Calculated properties

P substituting for S in Sc3Te2S2 (P-1) (1 in 10) was studied in HSE06, where its density of states within about 0.4 eV of the Fermi level equals 0.223 states/eV per atom.
Within DD-r2SCANH, a neutral rhodium self-interstitial in ZrRhAs (#216) (simulation box of 24 atoms) is found to have a net spin moment of the cell of 1 μB and a largest spin moment on one atom of 0.553 μB.
Within r2SCAN+SOC, ZrCuGeAs (P4/nmm) is found to have a theoretical band gap of 0.00 eV.
SC16 GaAs was studied in r2SCAN, where its volume equals 21.1 Å³ per atom. Measurements on GaAs (F-43m) find a volume of 22.59 Å³/atom (diffraction).